Simulation summary

rock-salt niobium(IV) carbide; r2SCANh; lattice parameter along the a axis: 4.470 Å [lab value: a = 4.47 Å (face centered cubic)]
W (wolfram); RPBE; lattice parameter along the a axis: 3.197 Å [lab value: a = 3.17 Å (bcc)]
Sr (strontium) (space group Fm-3m); r2SCAN+D3; lattice parameter along the a axis: 6.072 Å [lab value: a = 6.08 Å (fcc, 298 K)]
Ba4Ru3O10 (space group Cmce); rev-vdW-DF2; lattice parameter along the a axis: 5.757 Å; unit-cell parameter b: 13.270 Å; lattice parameter c: 13.058 Å [lab value: a = 5.759, b = 13.228, c = 13.034 Å (single crystal, 20 K, synchrotron single-crystal X-ray diffraction, on the paper's own axes)]
chalcopyrite copper gallium selenide; r²SCAN; lattice parameter along the a axis: 5.606 Å; lattice parameter c: 11.099 Å [lab value: a = 5.618 Å]
corundum-type Co4Nb2O9; r²SCAN; lattice parameter along the a axis: 5.141 Å; lattice parameter c: 14.097 Å [lab value: a = 5.168, c = 14.127 Å (corundum-type trigonal, 300 K, X-ray powder diffraction)]
tetragonal lanthanum carbide; BEEF-vdW; lattice parameter along the a axis: 3.970 Å; lattice parameter c: 6.594 Å [lab value: a = 3.92, c = 6.56 Å (CaC2 type, tetragonal)]
La4InSbS9 (space group P41212); r2SCAN+D3; lattice parameter along the a axis: 10.278 Å; lattice parameter c: 28.283 Å [lab value: a = 10.273, c = 28.312 Å (293 K, diffraction)]